Computed values

As measured, Y3GaO6 (Cmc21) has a band gap of 5.49 eV (powder, UV-visible absorption). At the DD-RSH-CAM with spin-orbit coupling level, the yttrium gallium oxide Y₃GaO₆ (Cmc2₁) shows a calculated energy band gap of 6.83 eV.
At the HSE06 level, Ga₅As₃S₃ (Pmm2) shows a calculated energy band gap of 1.75 eV.